formula	symmetry	system	functional	calculated E_gap [eV]	lab value
CsRbK₂OI₂	I4mm	-	HSE06	2.5	-
La₂Pt₂SbP	P3m1	-	HSE06	0.0	-
BeZn₂STe₂	P6₃mc	-1.5% biaxial strain in the (11-20) plane	HSE12s	1.5	-
Li2ClI	I-42d	-	PBE0	6.2	-
ordered Sc₀.₅In₀.₅N	P3m1	-	r2SCAN	1.8	-
In₃SiCN₃	Pm	-	HSE06	1.9	-
Sc₂TaNbO₈	C2	-	HSE06	4.9	-
Cu2CdGeS2Se2	Fmm2	-	r2SCAN	0.5	-
Ge4Si3C	Pm	-3.6% biaxial strain in the (100) plane, other dimensions held	HSE06	0.0	-
Na₂ZnSnS₄	I-42m	-	HSE06	2.6	Na2ZnSnS4 (tetragonal, I-4): band gap 3.1 eV
LaBi₂O₄Br	P4/mmm	+0.8% uniaxial strain along [100]	PBEsol	1.0	-
cubic perovskite strontium ferrate(IV)	Pm-3m	+3% biaxial strain in the (110) plane, other dimensions held	PBEsol	0.0	SrFeO3 (Pm-3m): band gap 0.0 eV (film, ellipsometry)